DFT results

Calculations on Ba2ZrTiO6 [P4/mmm] with PBEsol yield a calculated smallest direct gap of 2.321 eV.
With HSE06, we obtain for BaPbTi2O6 [Amm2, No. 38] (external pressure of 9 GPa) a calculated smallest direct gap of 3.282 eV.
With PBE0@PBE, we obtain for columbite CaNb2O6 (under biaxial strain of +0.75% in the (001) plane) a calculated smallest direct gap of 6.526 eV.
With r2SCAN, we obtain for SrCaZrTiO6 [I-4, No. 82] (-2% uniaxial strain parallel to [100]) a calculated smallest direct gap of 3.379 eV.
With PBE+D3(BJ), we obtain for MoW3S8 [Imm2, No. 44] (+2.4% uniaxial strain parallel to [001]) a calculated smallest direct gap of 1.548 eV. Measurements on Mo0.25W0.75S2 (alloy, P63/mmc) find a band gap of 2.27 eV (1 layer, 300 K, scanning tunnelling spectroscopy).
With WC, we obtain for CsNaPb2I6 [P4/mmm, No. 123] a calculated smallest direct gap of 1.214 eV.
With HSE06, we obtain for TiSiO4 [P2, No. 3] a calculated smallest direct gap of 5.789 eV.
Calculations on CsMnI3 [P63/mmc] (-1.2% biaxial strain in the (0001) plane) with PBE yield a calculated smallest direct gap of 1.859 eV.
Calculations on Ba3ZrSn2O9 [Cmmm, No. 65] (at the lattice parameters of Ba3ZrTi2O9) with PBE yield a calculated smallest direct gap of 2.598 eV.
With TPSS, we obtain for Bi2ScAlO6 [P4/mmm, No. 123] a calculated smallest direct gap of 1.073 eV.
Calculations on SnPb4SeTe4 [R3m, No. 160] with PBEsol yield a calculated smallest direct gap of 0.391 eV.
Calculations on KLaSn2O6 [P4/mmm, No. 123] (initial symmetry: Cm (No. 8)) with PBEsol yield a calculated smallest direct gap of 2.048 eV.